First-principles data

## ordered PbS0.5Se0.5 [Pmn2_1]
GGA-PBEsol results
volume: 27.0 Å³/atom

## SrZn2As2 [P-3m1]
GGA-PBE results
volume: 22.9 Å³/atom

## Co2Pt3Ni [C2/m]
SevenNet-0 (machine-learned potential) results
volume: 13.6 Å³/atom

## LaTeF [P4/nmm]
SevenNet-0+D3(BJ) (machine-learned potential) results
volume: 22.7 Å³/atom

## In6Se3TeS2 [Cm]
r2SCAN+rVV10 results
volume: 29.6 Å³/atom

## HfNbCN [R3m]
MACE-MPA-0 (machine-learned potential) results
volume: 11.5 Å³/atom

## Pt3Pd2 [C2/m]
GGA-PBEsol results
volume: 14.8 Å³/atom

## 4H-carbon
r²SCAN results
volume: 5.7 Å³/atom
measured: C (Fd-3m): volume = 5.67 Å³/atom (diffraction)

## YInN2 [P4/mmm]
PET-OMat-S (machine-learned potential) results
volume: 14.0 Å³/atom

## InGaN2 [P-4m2]
PET-MAD-S 1.6 (machine-learned potential) results
volume: 13.4 Å³/atom

## hcp aluminum [P6_3/mmc]
EAM (force field) results
volume: 16.8 Å³/atom
measured: Al (Fm-3m): volume = 16.60 Å³/atom (diffraction)

## ordered Ba0.5Sr0.5Zr0.5Ti0.5O3 [F-43m]
PBE+U results
volume: 13.8 Å³/atom

## Ti3MoW2Se12 [P-62m]
PBE+D3(BJ) results
volume: 20.4 Å³/atom

## ordered Zn0.25Cd0.75O [Pm-3m]
r²SCAN results
volume: 12.3 Å³/atom

## CoPd2Ni [Cmmm]
PET-OMat-S (machine-learned potential) results
volume: 13.2 Å³/atom

## HfZr2Si3O12 [P2]
GGA-PBEsol results
volume: 15.6 Å³/atom

## AuGa2 [I4/mcm]
GGA-PBE results
volume: 18.7 Å³/atom
measured: AuGa2 (Fm-3m): volume = 18.57 Å³/atom (diffraction)

## manganese bismuth [P6_3/mmc]
PET-OMat-S (machine-learned potential) results
volume: 23.2 Å³/atom
measured: volume = 24.50 Å³/atom (diffraction)

## Ge5SSe2Te2 [Cm]
MACE-MPA-0 (machine-learned potential) results
volume: 25.3 Å³/atom

## In2PO5 [P-1]
SevenNet-l3i5+D3(BJ) (machine-learned potential) results
volume: 12.7 Å³/atom
measured: volume = 12.28 Å³/atom (diffraction)

## BiSb5Te5Se [P3m1]
PBE+D4 results
volume: 30.7 Å³/atom

## ZnSnAsP [Cc]
optB88-vdW results
volume: 25.1 Å³/atom

## YLuCl6 [C2]
PBE+D3(BJ) results
volume: 29.5 Å³/atom

## TaWMo [Cmmm]
GGA-PBE results
volume: 16.6 Å³/atom